DFT results

[evGW@r2SCAN] ordered Mg0.75Cd0.125Zn0.125S (P4/mmm), neutral antisite Cd on the Mg sublattice (CdMg) (site 1 of 3), 32-atom cell: calculated largest spacing between adjacent energy levels near the Fermi level = 1.445 eV, calculated gap between the highest occupied and lowest unoccupied levels = 1.445 eV
[M05-2X] In2ZrF6 (P-3m1), substitutional Tl impurity at the In site (TlIn), 16.7% Tl: calculated largest spacing between adjacent energy levels near the Fermi level = 6.192 eV, calculated gap between the highest occupied and lowest unoccupied levels = 6.192 eV
[TASK] ordered Mg0.2Cd0.8S (I-4m2), neutral Cd interstitial (Cd_i), 30-atom cell: calculated largest spacing between adjacent energy levels near the Fermi level = 1.569 eV, calculated gap between the highest occupied and lowest unoccupied levels = 0.000 eV
[DD-r2SCANH] CaSO4 (P6422), Se substituting for S, 1 in 6: calculated largest spacing between adjacent energy levels near the Fermi level = 9.635 eV, calculated gap between the highest occupied and lowest unoccupied levels = 9.635 eV
[HSE06] KBe4As3 (P4/mmm), neutral vacant Be site (VBe), 32-atom cell (remark: doubtful): calculated largest spacing between adjacent energy levels near the Fermi level = 0.582 eV
[HSE06] ordered AgCl0.5Br0.5 (I-42d): calculated largest spacing between adjacent energy levels near the Fermi level = 2.565 eV, calculated gap between the highest occupied and lowest unoccupied levels = 2.565 eV
[r2SCAN+D3(BJ)] delafossite ScCuO2 (R-3m), Li substituting for Cu, 1 in 7: calculated largest spacing between adjacent energy levels near the Fermi level = 2.601 eV, calculated gap between the highest occupied and lowest unoccupied levels = 2.601 eV; vs expt.: undoped ScCuO2 (3-layer polytype, R-3m): optical gap 3.88 eV (powder, UV-vis absorption spectra)
[DSH] cadmium germanium phosphide chalcopyrite, substitutional Si impurity at the Cd site (SiCd), 1 in 10: calculated largest spacing between adjacent energy levels near the Fermi level = 1.110 eV; vs expt.: undoped CdGeP2 (I-42d): band gap 1.72 eV
[HSE06] CuAlSeTe (Cc), substitutional Sb impurity at the Te site (SbTe), 1 in 8: calculated largest spacing between adjacent energy levels near the Fermi level = 1.818 eV, calculated gap between the highest occupied and lowest unoccupied levels = 0.000 eV
[r2SCANh] LaPO4 (P21/c), neutral La vacancy, 24-atom cell: calculated largest spacing between adjacent energy levels near the Fermi level = 4.924 eV, calculated gap between the highest occupied and lowest unoccupied levels = 0.675 eV, net magnetic moment of the simulation cell (spin only) = 3 μB, largest atomic spin magnetic moment = 0.506 μB; vs expt.: undoped LaPO4 (P21/c): band gap 8.7 eV
[mBEEF] GaB2P2Sb (P3m1): calculated largest spacing between adjacent energy levels near the Fermi level = 0.697 eV, calculated gap between the highest occupied and lowest unoccupied levels = 0.697 eV
[RS-DDH+SOC] ZnIn3AsSe4 (P1), neutral Se interstitial (Se_i), 36-atom cell: calculated largest spacing between adjacent energy levels near the Fermi level = 1.415 eV, calculated gap between the highest occupied and lowest unoccupied levels = 1.415 eV
[LDA] W2MoS4Te2, neutral vacant S site (VS) (site 4 of 4) in a sheet, 27-atom cell: calculated largest spacing between adjacent energy levels near the Fermi level = 0.603 eV, calculated gap between the highest occupied and lowest unoccupied levels = 0.603 eV
[HSE06] Pb3Hf2TiO9 (P3m1), neutral antisite Ti on the Hf sublattice (TiHf) (site 1 of 2), 30-atom cell: calculated largest spacing between adjacent energy levels near the Fermi level = 3.823 eV, calculated gap between the highest occupied and lowest unoccupied levels = 3.823 eV
[PBEsol] ordered Al0.75Ga0.25Sb0.75As0.25 (R3m), neutral vacant Ga site (VGa), 32-atom cell (remark: doubtful: the moment doesn't fit the electron count, so bands are partly filled on this k-mesh): calculated largest spacing between adjacent energy levels near the Fermi level = 0.237 eV, calculated gap between the highest occupied and lowest unoccupied levels = 0.000 eV
[r2SCAN+D3(BJ)-ATM] Cd5ZnSe4Te2 (Cm), neutral Cd vacancy (site 5 of 5), 36-atom cell: calculated largest spacing between adjacent energy levels near the Fermi level = 1.140 eV, calculated gap between the highest occupied and lowest unoccupied levels = 0.000 eV
[HSE06] ordered Sn0.2Ge0.8Se0.8Te0.2 (Cm), neutral vacant Ge site (VGe) (site 4 of 4), 30-atom cell: calculated largest spacing between adjacent energy levels near the Fermi level = 0.260 eV, calculated gap between the highest occupied and lowest unoccupied levels = 0.000 eV
[DD-r2SCANH+SOC] Ga4Al2P3Sb3 (Cm), In substituting for Al (next to 2 P and 2 Sb), 1 in 6: calculated largest spacing between adjacent energy levels near the Fermi level = 1.122 eV, calculated gap between the highest occupied and lowest unoccupied levels = 1.122 eV
[HSE06] MgTiTa2O8 (C2): calculated largest spacing between adjacent energy levels near the Fermi level = 4.545 eV, calculated gap between the highest occupied and lowest unoccupied levels = 4.545 eV
[DD-r2SCANH] HfTi2SiO8 (P2), neutral vacant O site (VO) (next to 1 Si and 2 Ti), 24-atom cell: calculated largest spacing between adjacent energy levels near the Fermi level = 2.792 eV, calculated gap between the highest occupied and lowest unoccupied levels = 0.861 eV, net magnetic moment of the simulation cell (spin only) = 2 μB, largest atomic spin magnetic moment = 1.030 μB
[r2SCAN] CaAgAsO4 (Cmcm), neutral vacant O site (VO) (site 2 of 2), 28-atom cell: calculated largest spacing between adjacent energy levels near the Fermi level = 2.289 eV, calculated gap between the highest occupied and lowest unoccupied levels = 2.289 eV
[TASK] CsNa2TaS4 (I-42m), substitutional Pb impurity at the Na site (PbNa), 1 in 8: calculated largest spacing between adjacent energy levels near the Fermi level = 2.168 eV, calculated gap between the highest occupied and lowest unoccupied levels = 1.154 eV
[RS-DDH] thortveitite-type Sc2Si2O7, Na substituting for Sc, 1 in 6: calculated largest spacing between adjacent energy levels near the Fermi level = 5.589 eV, calculated gap between the highest occupied and lowest unoccupied levels = 1.283 eV, net magnetic moment of the simulation cell (spin only) = 2 μB, largest atomic spin magnetic moment = 0.311 μB
[HSE06] GeAs2Te4 (R-3m), Cl substituting for As, 1 in 8: calculated largest spacing between adjacent energy levels near the Fermi level = 0.241 eV, calculated gap between the highest occupied and lowest unoccupied levels = 0.000 eV